DFT results

r²SCAN gives a (112) slab of Ca<sub>2</sub>CuTaO<sub>6</sub> (calcium copper tantalum oxide) in P2<sub>1</sub>/c a surface energy of 1.31 J/m². AFQMC on cohesion (against r2SCAN+rVV10) gives MoAgAsS in Pmn2<sub>1</sub> an AFQMC correction to the cohesive energy of 0.07 eV atom⁻¹. r²SCAN predicts that Ca<sub>2</sub>Al<sub>2</sub>O<sub>5</sub> (C2A) in Ima2 has a crystal density of 3.50 g/cm3, a formation energy ΔE<sub>cp</sub> relative to the most competing phases of -1 meV atom⁻¹ and a crystal binding energy relative to isolated atoms of 6.15 eV atom⁻¹. When it is measured, the density is 3480 kg/m³, or 3.48 g/cm³ (orthorhombic, prepared at 2500 MPa, X-ray density). r²SCAN gives Fe<sub>9</sub>S<sub>8</sub> (iron sulfide) in Fm-3m an E<sub>form</sub> of -0.48 eV atom⁻¹. r2SCAN+rVV10 gives ZrAsTe in P4/nmm (no spin) a crystal density of 6.78 g/cm3, a crystal binding energy relative to isolated atoms of 4.84 eV atom⁻¹ and a density of states at the Fermi energy of 0.26 per eV per atom. r²SCAN predicts that AgPt2S3 in R-3m has a crystal density of 8.55 g/cm3, a formation energy ΔE<sub>cp</sub> relative to the most competing phases of 43 meV atom⁻¹ and a density of states at the Fermi energy of 0.04 per eV per atom. DD-RSH-CAM with spin-orbit coupling gives BaAs<sub>2</sub>O<sub>6</sub> in Fd-3m a theoretical E<sub>g</sub>^dir − E<sub>g</sub> (DD-RSH-CAM) of 0.39 eV. r²SCAN predicts that PaIr3B2 in P6/mmm has a volume per atom of 13.6 Å3/atom. r2SCAN+rVV10 predicts that In<sub>2</sub>SbSe<sub>5</sub> in C2/m has a theoretical bandgap of 0.34 eV. r²SCAN gives Sr<sub>2</sub>HfO<sub>3</sub> (strontium hafnium oxide) in Immm a crystal density of 6.68 g/cm3, a formation energy ΔE<sub>cp</sub> relative to the most competing phases of 114 meV atom⁻¹, a crystal binding energy relative to isolated atoms of 6.01 eV atom⁻¹ and a density of states at the Fermi energy of 0.11 per eV per atom. r2SCAN+rVV10 gives BeAs<sub>2</sub>O<sub>6</sub> (201) in C2 a surface energy of 0.86 J/m². r2SCAN+rVV10 predicts that WSbO5 in P1 has an E<sub>form</sub> of -1.99 eV atom⁻¹. HSE06 gives RbKBa<sub>5</sub>MgFe<sub>4</sub>W<sub>2</sub>O<sub>19</sub> in P6<sub>3</sub>mc a theoretical smallest valence-to-conduction band separation at the same k-point of 3.46 eV. r²SCAN predicts that Be<sub>5</sub>BO<sub>5</sub>N (11-20) in P3m1 has a surface energy of 1.67 J/m². PBEsol predicts that intermetallic HfSn (110) in P2<sub>1</sub>3 has a surface energy of 1.34 J/m². HSE06 gives NiSO<sub>3</sub>·5H<sub>2</sub>O in P1 a theoretical bandgap of 4.75 eV. r2SCAN+U+rVV10 predicts that MoBr<sub>2</sub>F<sub>2</sub> in Cmce has a theoretical bandgap of 0.28 eV. r2SCAN+U gives FePO<sub>4</sub> (ferric orthophosphate) in I4<sub>1</sub>/amd a largest site-resolved magnetic moment of 4.10 μB, a magnetization of 0.00 T and an energy advantage of parallel spin alignment over the best alternative arrangement of -48 meV per magnetic atom. In the lab, FePO4 (Pnma) shows an ordered moment of 4.15 μB (for Fe, at 2 K, by neutron diffraction, on a powder). r2SCAN+rVV10 gives PtZrIrS<sub>5</sub> (platinum zirconium iridium sulfide) in R-3m a volume per atom of 18.7 Å3/atom. HSE06 gives Fe<sub>2</sub>GeO<sub>5</sub> in P4<sub>2</sub>/mbc a theoretical bandgap of 3.62 eV. PBEsol gives MnO<sub>3</sub> (manganese(VI) oxide) in P2/c (remark: the magnetic order is undecided) a net magnetic moment μ of 0.00 μB per atom. r²SCAN gives SrHf2CoP4 in P21/m a crystal density of 6.91 g/cm3, a formation energy ΔE<sub>cp</sub> relative to the most competing phases of 131 meV atom⁻¹, a crystal binding energy relative to isolated atoms of 5.16 eV atom⁻¹ and a density of states at the Fermi energy of 0.22 per eV per atom. HSE06 predicts that BiRuO4 in P-1 has a largest site-resolved magnetic moment of 1.46 μB, a magnetization of 0.00 T and an energy advantage of parallel spin alignment over the best alternative arrangement of -136.1 meV per magnetic atom. r²SCAN predicts that the (11-2) surface of Ni4B3 in C2/c (no spin) has a surface energy of 2.11 J/m². optB86b-vdW gives K<sub>3</sub>Cu<sub>3</sub>P<sub>2</sub> (potassium copper phosphide) in R-3m a theoretical bandgap of 1.28 eV. r²SCAN predicts that LaZrO<sub>2</sub> (lanthanum zirconium oxide) in P2<sub>1</sub>2<sub>1</sub>2 has a volume per atom of 17.9 Å3/atom. r²SCAN predicts that ScTiCN in P4/mmm has a volume per atom of 10.8 Å3/atom. r²SCAN gives AlMo<sub>4</sub>N<sub>5</sub> (aluminum molybdenum nitride) in R-3m a volume per atom of 9.7 Å3/atom. r2SCAN+rVV10 gives Sn<sub>3</sub>S<sub>5</sub> (tin sulfide) in P2<sub>1</sub>/m a volume per atom of 24.4 Å3/atom. HSE06 gives Be<sub>2</sub>TiO<sub>4</sub> (beryllium titanium oxide) in C2/c a theoretical smallest valence-to-conduction band separation at the same k-point of 4.46 eV. r2SCAN+rVV10 gives Sn2SiO4 in P2 a crystal density of 5.16 g/cm3, a formation energy ΔE<sub>cp</sub> relative to the most competing phases of 48 meV atom⁻¹ and a crystal binding energy relative to isolated atoms of 5.40 eV atom⁻¹. r2SCAN+U predicts that Ag<sub>2</sub>Mn<sub>3</sub>(P<sub>2</sub>O<sub>7</sub>)<sub>2</sub> in P-1 has a largest site-resolved magnetic moment of 4.28 μB, a magnetization of 0.00 T and an energy advantage of parallel spin alignment over the best alternative arrangement of -3 meV per magnetic atom.